crystal	space group	system	expt.	functional	remark	net moment [μB/atom]
nickel (Ni)	Fm-3m, cubic	-	saturation moment per atom = 0.61 μB (fcc, 0 K)	r²SCAN	-	0.72
Ni2MnIn	P4/mmm, tetragonal	-	Ni2MnIn (Fm-3m): saturation moment per atom = 1.085 μB (low-temperature magnetization)	PBEsol	-	1.04
MnFe6Co	P4/mmm	-1.5% biaxial strain in the (001) plane	-	PBEsol	-	2.04
Ti3InN4	Pm-3m, cubic	in the Hf3InN4 lattice	-	LDA	-	0.00
Sr2ZrRuO6	I4/m, tetragonal	(001) biaxial strain, ε = +4.5%	-	LDA	-	0.19
CdV2F12	I-42d, tetragonal	-	-	PBE+U	-	0.00
CsFeAlF6	Imma, orthorhombic	-	-	PBE+U	-	0.00
lithium ferrophosphate (LiFePO4)	I-4, tetragonal	ferromagnetic (101) sheets with alternating magnetization	LiFePO4 (orthorhombic olivine, Pnma): saturation moment per atom = 0.6286 μB (single crystal, in a saturating field, 5 K, pulsed-field magnetization)	PBEsol	-	0.00
W2CoNi	P4/mmm	-	-	PBE	not the ground state	0.27
PbTi2NbO6	P4/mmm, tetragonal	-	-	LDA	-	0.00
Be15Nb6Mn8	Fm-3m, cubic	-	-	PBE	-	0.50
NiAs-type chromium monoantimonide	-	-	-	MS2	-	1.41
Cs3Cr2F9	P6_3/mmc, hexagonal	-	-	PBE+U	-	0.00
Ni9Cd3O16	C2, monoclinic	-	-	PBE+U	-	0.36
Ni4Ge3As9	Cm, monoclinic	-	-	PBE	-	0.00
rutile-type ferrous fluoride	-	(001) biaxial strain, ε∥ = +2%, ε⊥ = 0	FeF2 (amorphous): saturation moment per atom = 1.3 μB (film, approximate; saturated at high field, below 21 K, magnetization)	PBE+D2	-	0.00